As measured, undoped ZnS (zincblende, F-43m) has a band gap of 3.68 eV (300 K).
Q: What does HSE06@PBE give for a neutral zinc self-interstitial (Zn_i) in zincblende zinc monosulfide in F-43m (supercell size: 32 atoms)?
A: The calculated maximum bandgap in the neighbourhood of the Fermi energy is 2.255 eV and the calculated gap between the highest occupied and lowest unoccupied levels is 1.148 eV.

Q: What does HSE06@PBE give for Ta substituting for Nb in rhombohedral KNbO3 in R3m (1 in 9)?
A: The calculated maximum bandgap in the neighbourhood of the Fermi energy is 4.003 eV and the calculated gap between the highest occupied and lowest unoccupied levels is 4.003 eV.

When undoped SiO2 (phase not stated) is measured, the band gap is 9.0 eV (indirect).
Q: What does PBE0@PBE give for a neutral silicon vacancy defect (Vac_Si) in alpha-cristobalite silicon(IV) oxide in P4_12_12 (supercell size: 24 atoms)?
A: The calculated maximum bandgap in the neighbourhood of the Fermi energy is 3.710 eV, the calculated gap between the highest occupied and lowest unoccupied levels is 2.900 eV, the net μ_spin per cell is 4 Bohr magnetons and the highest spin magnetic moment among all atomic sites is 0.566 Bohr magnetons.

Q: What does GGA-PBEsol give for a neutral As interstitial in CdAs2O6 in P-31m (27-atom cell)?
A: The calculated maximum bandgap in the neighbourhood of the Fermi energy is 1.249 eV and the calculated gap between the highest occupied and lowest unoccupied levels is 0.000 eV.

Task: estimate the GFN1-xTB (tight binding) result for substitutional vanadium on the tungsten site in a sheet of tungsten(IV) sulfide (WS2) (25% V doping).
Answer: calculated maximum bandgap in the neighbourhood of the Fermi energy 0.803 eV and calculated gap between the highest occupied and lowest unoccupied levels 0.000 eV

Experiment gives Ge2Sb2Te5 (P-3m1) an optical gap of 0.5 eV (hexagonal).
Task: estimate the rev-vdW-DF2 result for trigonal GST225.
Answer: calculated maximum bandgap in the neighbourhood of the Fermi energy 0.294 eV and calculated gap between the highest occupied and lowest unoccupied levels 0.294 eV

As measured, unstrained HfS2 (1T layered, P-3m1) has a band gap of 2.0 eV.
Task: estimate the HSE result for 1T-hafnium(IV) sulfide in P-3m1 (with -1% equibiaxial strain applied parallel to (0001)).
Answer: calculated maximum bandgap in the neighbourhood of the Fermi energy 1.591 eV and calculated gap between the highest occupied and lowest unoccupied levels 1.591 eV

Q: What does HSE06@PBE give for Li5PCl2 in P2/m?
A: The calculated maximum bandgap in the neighbourhood of the Fermi energy is 2.390 eV and the calculated gap between the highest occupied and lowest unoccupied levels is 2.390 eV.

Experiment gives W0.5Mo0.5SSe (alloy, P63/mmc) an optical gap of 1.74 eV (nanostructure, UV-Vis absorbance).
Task: estimate the GFN1-xTB (tight binding) result for substitutional phosphorus on the sulfur site (P_S) (site 1 of 4) in ordered W0.5Mo0.5SSe in P3m1 (1 out of 12).
Answer: calculated maximum bandgap in the neighbourhood of the Fermi energy 0.691 eV and calculated gap between the highest occupied and lowest unoccupied levels 0.000 eV

Q: What does GGA-PBEsol give for substitutional zinc on the cadmium site (Zn_Cd) (site 1 of 6) in Cd6S5Se in Cm (1 out of 18)?
A: The calculated maximum bandgap in the neighbourhood of the Fermi energy is 0.983 eV and the calculated gap between the highest occupied and lowest unoccupied levels is 0.983 eV.

Q: What does GGA-PBE give for substitutional nitrogen on the oxygen site (N_O) (next to 5 Mg and 1 Zn) in Mg5ZnO6 in C2/m (16.7% N doping) (remark: doubtful: the moment doesn't fit the electron count, so bands are partly filled on this k-mesh)?
A: The calculated maximum bandgap in the neighbourhood of the Fermi energy is 2.159 eV and the calculated gap between the highest occupied and lowest unoccupied levels is 0.000 eV.

Task: estimate the GGA-PBEsol result for a neutral O vacancy (6-fold site) in Ba2HgZnO4 in P4/mmm (under +2% of biaxial strain in the (001) plane (on the ordered crystal's own axes), 32-atom cell).
Answer: calculated maximum bandgap in the neighbourhood of the Fermi energy 0.547 eV and calculated gap between the highest occupied and lowest unoccupied levels 0.000 eV

Q: What does HSE give for a neutral sodium vacancy defect (Vac_Na) in ordered Na3OBr0.5Cl0.5 in Fm-3m (supercell size: 40 atoms)?
A: The calculated maximum bandgap in the neighbourhood of the Fermi energy is 2.495 eV, the calculated gap between the highest occupied and lowest unoccupied levels is 0.633 eV, the net μ_spin per cell is 1 Bohr magnetons and the highest spin magnetic moment among all atomic sites is 0.418 Bohr magnetons.

Q: What does HSEsol give for substitutional cadmium on the gallium site (Cd_Ga) (site 3 of 6) in a sheet of Ga6SeS5 (1 out of 18)?
A: The calculated maximum bandgap in the neighbourhood of the Fermi energy is 2.194 eV, the calculated gap between the highest occupied and lowest unoccupied levels is 0.811 eV and the highest spin magnetic moment among all atomic sites is 0.176 Bohr magnetons.

Task: estimate the PBE+D3(BJ) result for a neutral zinc vacancy defect (Vac_Zn) (next to 3 S and 1 Se) in ordered ZnS0.5Se0.5 in R3m (supercell size: 28 atoms).
Answer: calculated maximum bandgap in the neighbourhood of the Fermi energy 1.630 eV and calculated gap between the highest occupied and lowest unoccupied levels 0.000 eV

Task: estimate the GGA-PBE result for Al substituting for Zn (next to 1 Se and 3 Te) in CdZnSeTe in Cm (8.33% Al).
Answer: calculated maximum bandgap in the neighbourhood of the Fermi energy 0.302 eV and calculated gap between the highest occupied and lowest unoccupied levels 0.000 eV

As measured, undoped Si3N4 (P31c) has an optical gap of 5.6 eV (powder, diffuse reflectance edge).
Task: estimate the revTPSS result for substitutional germanium on the nitrogen site (Ge_N) (site 2 of 4) in α-trisilicon tetranitride in P31c (1 out of 16) (remark: doubtful: the moment doesn't fit the electron count, so bands are partly filled on this k-mesh).
Answer: calculated maximum bandgap in the neighbourhood of the Fermi energy 1.444 eV and calculated gap between the highest occupied and lowest unoccupied levels 0.000 eV

Task: estimate the HSE result for substitutional copper on the magnesium site (Cu_Mg) (next to 2 As and 3 Br) in Mg4AsBr3Cl2 in P-62m (6.25% Cu doping) (remark: doubtful: the cell's symmetry or starting geometry may have kept it from a lower structure).
Answer: calculated maximum bandgap in the neighbourhood of the Fermi energy 1.724 eV, calculated gap between the highest occupied and lowest unoccupied levels 1.115 eV and highest spin magnetic moment among all atomic sites 0.296 Bohr magnetons

Task: estimate the r²SCAN result for an isolated sheet of TiPBr.
Answer: calculated maximum bandgap in the neighbourhood of the Fermi energy 1.621 eV and calculated gap between the highest occupied and lowest unoccupied levels 1.621 eV

Task: estimate the WC result for a neutral Mg vacancy (next to 1 Se and 3 Te) in Mg3SSeTe in P3m1 (54-atom cell).
Answer: calculated maximum bandgap in the neighbourhood of the Fermi energy 1.297 eV and calculated gap between the highest occupied and lowest unoccupied levels 0.000 eV

Task: estimate the HSE result for YSc2N3 in C2/m.
Answer: calculated maximum bandgap in the neighbourhood of the Fermi energy 1.010 eV and calculated gap between the highest occupied and lowest unoccupied levels 1.010 eV

Q: What does r²SCAN give for substitutional nitrogen on the oxygen site (N_O) in magnesium manganese(III) oxide (MgMn2O4) in I4_1/a (6.25% N doping) (remark: not the ground state)?
A: The calculated maximum bandgap in the neighbourhood of the Fermi energy is 0.378 eV and the calculated gap between the highest occupied and lowest unoccupied levels is 0.378 eV.

Q: What does LDA give for GaAlSbAs in R3m?
A: The calculated maximum bandgap in the neighbourhood of the Fermi energy is 0.290 eV and the calculated gap between the highest occupied and lowest unoccupied levels is 0.290 eV.

Task: estimate the r²SCAN result for GaAl5P4Sb2 in P1.
Answer: calculated maximum bandgap in the neighbourhood of the Fermi energy 0.676 eV and calculated gap between the highest occupied and lowest unoccupied levels 0.676 eV